Calculated properties

ordered LaIn0.5Al2.5 (Amm2, no. 38) by DFT (r2SCAN) -> hyperbolic bandwidth 0.00 eV, mean imaginary part of the interband dielectric function from 800 to 2500 nm 38
Al2Ag6Sr (P4/mmm, no. 123) by DFT (r2SCAN) -> interband part of Im ε(ω) at a photon energy of 3 eV 3.8, interband part of Im ε(ω) at a photon energy of 5 eV 3.9
C6H7NO2S (Pc) by r2SCAN+rVV10 -> 2p orbital population per N atom (occupied states) 4.3, normalized first moment of the occupied N 2p projected density of states about the VBM -4.69 eV, 3p orbital population per S atom (occupied states) 1.6, normalized first moment of the occupied S 3p projected density of states about the VBM -7.08 eV
NiSc2S (Cmcm, no. 63) by DFT (r2SCAN) -> bare intraband plasma frequency ħω_p 3.29 eV, lowest of the three principal unscreened plasma energies 1.53 eV, lowest plasmon energy ħω_pl 12.49 eV, −Re(ε)/Im(ε) at a wavelength of 633 nm 0.21, solar energy absorption of an opaque layer 46 %, light transmittance τv of a 10 nm layer 40 %
YNiSi3 (I4mm) by DFT (r2SCAN) -> volume per atom 15.7 Å³ per atom; vs experimental value: YNiSi3 (Amm2): volume 16.59 Å³/atom (diffraction)
UAc2As2N2 (C2/m, no. 12) by DFT (r2SCAN) -> energy above the convex hull 12 meV/atom, cohesive energy (E_coh) 5.65 eV atom⁻¹, D_calc 8.87 g/cm^3, heat of formation with spin-orbit effects included -1.688 eV atom⁻¹
CsCl-type AlSc by DFT (r2SCAN) -> absorption cross section per unit volume of a small sphere in water from 400 to 700 nm 14 μm²/μm³, absorption cross section per unit volume of a small sphere in water from 700 to 1350 nm 2.8 μm²/μm³
ordered Mg0.75Cd0.25Po (P-43m, no. 215) by r2SCAN+rVV10 -> asymmetry parameter of the electric field gradient at Po 0.00